Computed values

Task: estimate the RPBE+D3 result for cubic strontium metaplumbate (Pm-3m) (remark: doubtful: it includes the strain energy of another functional's geometry).
Answer: formation energy -1.54 eV per atom
Measurements on SrPbO3 (Pnma) find a formation enthalpy of -949.4 kJ/mol (powder, 298.15 K, isoperibol solution calorimetry in 6M HCl).

Q: What does optB86b-vdW give for monoclinic SnVTe4 (P2/m) (remark: doubtful: it includes the strain energy of another functional's geometry)?
A: The formation energy is -0.20 eV per atom.

Task: estimate the DFT-PBEsol result for half-Heusler CoZrAs.
Answer: formation energy -0.94 eV per atom

Task: estimate the revPBE+D3(BJ) result for orthorhombic Al3GaInSb5 (Imm2) (remark: doubtful: it includes the strain energy of another functional's geometry).
Answer: formation energy -0.03 eV per atom

Q: What does rVV10 give for monoclinic ordered MoS1.25Se0.75 (Pm) (Pm ordering, 50% unlike pairs) (remark: doubtful: it includes the strain energy of another functional's geometry)?
A: The formation energy is -0.79 eV per atom.

Q: What does DFT-PBEsol give for orthorhombic TiZrHf2O8 (Pmm2)?
A: The formation energy is -3.41 eV per atom.

Q: What does DFT-r2SCAN give for tetragonal FeRbBr4 (P4/mmm) (remark: doubtful: it includes the strain energy of another functional's geometry)?
A: The formation energy is -1.15 eV per atom.

Task: estimate the DFT-PBEsol result for tetragonal Sr5Si3 (I4/mcm).
Answer: formation energy -0.43 eV per atom
In experiments on Sr5Si3 (I4/mcm), the formation enthalpy is -350 kJ/mol (powder, 298 K, Knudsen effusion mass spectrometry and weight loss).